DFT results

Compound & Symmetry & observed & Functional & Result \\
\hline
Li4FeAs2 & Pma2 & - & DFT-r2SCAN & maximum eigenvalue of the hole effective-mass tensor 1.29 m0; separation ΔE between the top valence band and the next lower band at the hole band edge 0.31 eV; minimum CB to CB+1 separation ΔE$_{min}$ around the CBM 0.00 eV; smallest energy separation to the next band among states near the valence band maximum 0.10 eV; energy separation between the CBM and the opposite-spin conduction band edge 0.00 eV; energy separation between the VBM and the opposite-spin valence band edge 0.00 eV \\
NaSnP & P6$_3$mc & - & r2SCAN+rVV10 & min. optical phonon freq. -11 cm^-1; highest Γ-point phonon frequency including LO–TO splitting 328 cm^-1 \\
PdGa2 & Fm-3m & - & DFT-r2SCAN & formation enthalpy -0.44 eV atom⁻¹ \\
La$_2$MgSnO$_6$ & P2$_1$/c & - & DFT-r2SCAN & mean atomic volume 13.0 Å^3/atom \\
TcTi$_2$B$_2$ & Immm, #71 & - & DFT-r2SCAN & formation enthalpy -0.80 eV atom⁻¹ \\
half-Heusler TiIrSn & - & - & DFT-r2SCAN & formation enthalpy -0.67 eV atom⁻¹ \\
BaAg2SiSe4 & I222 & - & DD-r2SCANH with spin-orbit coupling & difference between the lowest direct and fundamental band gaps (E$_{dir}$ − E$_g$) in DD-r2SCANH 0.20 eV \\
CaAl$_2$Se$_4$ & Imma & - & DFT-r2SCAN & total magnetic moment per atom 0.00 μB/atom \\
AgSbSe$_2$ & Cmc2$_1$ & AgSbSe2 (halite, Fm-3m): density 6.6 g/cm³ & r2SCAN+rVV10 & mass per unit volume 6.18 g cm⁻³; formation energy ΔE$_{cp}$ relative to the most competing phases 45 meV atom⁻¹; E$_{coh}$ per atom 3.03 eV atom⁻¹ \\
BaNiGeN & P4/nmm & - & phonons alone in r2SCAN, at 300 K & electron mean free path λ at room temperature (r2SCAN) 2.3 nm \\
VReCo$_2$B$_2$ & Pmn2$_1$ & - & DFT-r2SCAN & total magnetic moment per atom 0.00 μB/atom \\
Zn$_2$SbN$_3$ & Imm2 & Zn2SbN3 (alloy, P63mc): band gap 1.55 eV (film, 4.25 K, near-band-edge photoluminescence) & DFT-HSE06 & theoretical band gap E$_g$ 0.94 eV \\
ThBeB & P63/mmc & - & DFT-r2SCAN & total magnetic moment per atom 0.00 μB/atom \\
CuZnGeSi2As5 & P1 & - & DFT-HSE06 & total magnetic moment per atom 0.00 μB/atom \\
LiLaSi & P4/nmm & - & rev-vdW-DF2 & mean atomic volume 22.3 Å^3/atom \\
ZnBr3Cl & P21/m & - & r2SCAN+rVV10 & mass per unit volume 4.04 g cm⁻³; formation energy ΔE$_{cp}$ relative to the most competing phases 15 meV atom⁻¹; E$_{coh}$ per atom 2.18 eV atom⁻¹ \\